Calculated properties

MnCoNi10 in C2/m was studied in AM05, where its magnetic moment per atom equals 0.92 Bohr magnetons per atom.
Within PET-OMAD-S (machine-learned potential), AgPdSr2 in P4/mmm, tetragonal (remark: without LO-TO splitting) is found to have a top zone-centre optical mode of 151 cm^-1.
Bi3IO4 in P4/mmm, tetragonal was studied in MACE-MPA-0 (machine-learned potential), where its mean atomic volume equals 20.0 Å3/atom.
O4RuTa in I41md, tetragonal was studied in HSE06, where its Hill-averaged shear modulus GH equals 102.0 GPa, its polycrystalline Young's modulus (Hill) equals 270.4 GPa, its elastic stiffness constant C11 equals 574.6 GPa, its elastic stiffness constant C12 equals 34.12 GPa, its elastic stiffness constant C13 equals 197.2 GPa and its elastic stiffness constant C33 equals 328.4 GPa.
Ba2Bi2O5 in Ima2 was studied in MACE-MPA-0 (machine-learned potential) (remark: without LO-TO splitting), where its top zone-centre optical mode equals 561 cm^-1.
Within PBEsol, PdF2-type magnesium fluoride (under 2 GPa pressure) is found to have a mean atomic volume of 9.9 Å3/atom. Measurements on MgF2 (P42/mnm) at ambient pressure find a volume of 10.88 Å³/atom (diffraction).
zinc silicon nitride (ZnSiN2) in R-3m, rhombohedral (+1% [11-20] uniaxial strain) was studied in PET-OMat-S+D3(BJ) (machine-learned potential), where its mean atomic volume equals 8.6 Å3/atom.
chalcopyrite-type zinc tin phosphide (+3% [110] uniaxial strain) was studied in r2SCAN, where its min. optical phonon freq. at Γ (imag. as negative) equals 86.61 cm^-1, its directionally averaged lattice thermal conductivity κL at 300 K equals 31.86 W/(m·K), its lattice contribution to the thermal conductivity normal to the c axis at 300 K equals 31.43 W/(m·K), its lattice thermal conductivity κL along c at 300 K equals 32.73 W/(m·K) and its direction-averaged lattice contribution to the thermal conductivity at 300 K with every element isotopically pure equals 35.90 W/(m·K). Experiment gives unstrained ZnSnP2 (I-42d) a thermal conductivity of 4.2 W/(m K) (polycrystal, 300 K, flash thermal diffusivity).